1. Al3Ga5Se5Te3 (P3m1): rev-vdW-DF2 calculated min. direct gap 0.432 eV
2. In4Se4Sn (Pa-3): HSE06 hybrid DFT calculated min. direct gap 1.616 eV, hole effective mass mh* harmonically averaged over directions 0.373 m0; vs observed: band gap 1.6 eV (powder, diffuse reflectance UV-visible spectroscopy)
3. GaInO3 (P6_1), uniaxially strained by -2% along [0001]: HSEsol calculated min. direct gap 3.564 eV; vs observed: unstrained GaInO3 (β-Ga2O3 type, C2/m): band gap 3.3 eV (approximate)
4. FeGaMnW (F-43m): HSE06 hybrid DFT (remark: doubtful) calculated min. direct gap 1.019 eV